Ba2ZrSnO6 (I4/mmm), O-site H (H_O), 1 in 18 / r²SCAN / calculated largest spacing between adjacent energy levels near the Fermi level 2.744 eV / calculated energy of the lowest unoccupied state relative to the highest occupied state 0.043 eV [measured: undoped BaZr0.5Sn0.5O3 (alloy, Pm-3m): band gap 4.2 eV (UV-vis diffuse reflectance at room temperature)]